First-principles data

GeSe (space group P6₃/mmc, no. 194), (101̄0) biaxial strain, ε = +1.2% / r2SCAN meta-GGA / electronic DOS in a window of about ±0.2 eV centered on the Fermi energy: 0.153 states/eV per atom / Fermi velocity averaged over the Fermi surface: 4.246 10⁵ m/s / strain energy: 2.227 meV atom⁻¹ / ⟨σ_∥⟩ (tension positive): 1.232 GPa
ordered CGe₀.₅Si₀.₅ (space group R3m, no. 160), (0001) biaxial strain, ε = -3% / r2SCAN+rVV10 / electronic DOS in a window of about ±0.2 eV centered on the Fermi energy: 0.191 states/eV per atom / strain energy: 30.90 meV atom⁻¹ / ⟨σ_∥⟩ (tension positive): -14.56 GPa
Au5Sn (space group R32), +3% shear strain between [0001] and [1-100] / PBEsol+D3 / electronic DOS in a window of about ±0.2 eV centered on the Fermi energy: 0.281 states/eV per atom
Zn₄Mn₂Sc (space group I4/mmm, no. 139) / r2SCAN+rVV10 (remark: not the ground state) / electronic DOS in a window of about ±0.2 eV centered on the Fermi energy: 0.506 states/eV per atom / degree of spin polarisation around E_F: -37.96 % / maximum atom-resolved spin moment: 3.806 μ_B
Ir₃La₂GeSi₄ (space group P4̄m2, no. 115), at 1.5 GPa / DFT-LDA / electronic DOS in a window of about ±0.2 eV centered on the Fermi energy: 0.564 states/eV per atom
L12 Pd₃Y (space group Pm3̄m, no. 221) / r2SCAN meta-GGA / electronic DOS in a window of about ±0.2 eV centered on the Fermi energy: 0.424 states/eV per atom / Fermi velocity averaged over the Fermi surface: 5.036 10⁵ m/s / modulus of rigidity (Hill average): 58.82 GPa / E_VRH: 154.5 GPa / single-crystal elastic constant C11: 195.4 GPa / single-crystal elastic constant C12: 109.5 GPa
Re3Si (space group Pm-3n) / OFR2 / electronic DOS in a window of about ±0.2 eV centered on the Fermi energy: 0.926 states/eV per atom
L12 Pd₃Fe / DFT-LDA / electronic DOS in a window of about ±0.2 eV centered on the Fermi energy: 1.134 states/eV per atom / degree of spin polarisation around E_F: -55.88 % / maximum atom-resolved spin moment: 3.123 μ_B [measured: ordered moment 2.73 μB (ordered AuCu3 type, for Fe)]
Pd₆Mg₂B (space group Fm3̄m, no. 225) / MS-PBEl / electronic DOS in a window of about ±0.2 eV centered on the Fermi energy: 0.425 states/eV per atom
RuAl3 (space group P63/mmc), -1% biaxial strain in the (11-20) plane / r2SCAN+rVV10 / electronic DOS in a window of about ±0.2 eV centered on the Fermi energy: 0.249 states/eV per atom
AlB2-type VB2 (space group P6/mmm) / GGA-PBEsol / electronic DOS in a window of about ±0.2 eV centered on the Fermi energy: 0.394 states/eV per atom / Fermi velocity averaged over the Fermi surface: 5.038 10⁵ m/s / modulus of rigidity (Hill average): 255.5 GPa / E_VRH: 596.8 GPa / single-crystal elastic constant C11: 710.8 GPa / single-crystal elastic constant C12: 126.0 GPa [measured: Young's modulus 510 GPa]
Rh3Co4Ni (space group Pm) / GGA-PBEsol (remark: doubtful) / electronic DOS in a window of about ±0.2 eV centered on the Fermi energy: 1.321 states/eV per atom
AlNaSi (space group P4/nmm, no. 129) / DFT-LDA / electronic DOS in a window of about ±0.2 eV centered on the Fermi energy: 0.145 states/eV per atom
Tl₆Pd (space group P4/mmm, no. 123) / GGA-PBEsol / electronic DOS in a window of about ±0.2 eV centered on the Fermi energy: 0.539 states/eV per atom
Cd₃Sn₂Se₂Te₃ (space group C2/m, no. 12), at the lattice parameters of Sn₂Ge₃Se₂Te₃ / GGA-PBEsol / electronic DOS in a window of about ±0.2 eV centered on the Fermi energy: 0.162 states/eV per atom
LaLu5IrTe2 (space group Amm2) / r2SCAN+SOC / electronic DOS in a window of about ±0.2 eV centered on the Fermi energy: 0.720 states/eV per atom